DFT results

Pb2GeS2Se in I4/mmm was studied in DFT-PBEsol, where its computed VBM–CBM gap equals 0.22 eV. Within r2SCAN0, WAlO4 in C2/m is found to have a computed VBM–CBM gap of 3.32 eV. Ga2AlBP4 in P3m1 (+3% biaxial strain in the (10-10) plane) was studied in DSH, where its computed VBM–CBM gap equals 1.29 eV. Within DFT (LDA), Rh2Lu2Sb in Immm, No. 71 (using the La2Rh2Sb cell parameters) is found to have a computed VBM–CBM gap of 0.00 eV. Within QSGW, TaGaO4 in Cmmm, No. 65 (uniaxial strain ε = +3% along [100]) is found to have a computed VBM–CBM gap of 4.54 eV. In experiments on unstrained TaGaO4 (P2/c), the band gap is 4.61 eV (powder, diffuse reflectance). Within DFT-HSE06, Ca2AlGaTa2O10 in C2 is found to have a computed VBM–CBM gap of 5.45 eV. Ruddlesden-Popper Ba2SnO4 in I4/mmm (-1.6% biaxial strain in the (001) plane) was studied in rev-vdW-DF2, where its computed VBM–CBM gap equals 2.80 eV. MgCaSi in F-43m, No. 216 was studied in HSE12s, where its computed VBM–CBM gap equals 1.00 eV. Experimentally, MgCaSi (Pnma) has a band gap of 0.26 eV (photoemission). Hf2N2S in P-3m1 was studied in TPSS, where its computed VBM–CBM gap equals 0.95 eV. MgSe in P4_2/mnm, No. 136 (sheared by +2.25% between the [001] and [110] axes) was studied in DD-r2SCANH, where its computed VBM–CBM gap equals 4.48 eV. Measurements on unstrained MgSe (zinc blende, F-43m) find a band gap of 4.05 eV (300 K). Within DFT-HSE06, ordered W0.5Mo0.5Pt2 in P4/mmm, No. 123 (+2.4% strain along the [001] axis, no transverse cell relaxation) is found to have a computed VBM–CBM gap of 0.00 eV. Within DFT-HSE06, SnTiZn2O6 in R3, No. 146 (using the Zn2HfSnO6 cell parameters) is found to have a computed VBM–CBM gap of 4.15 eV.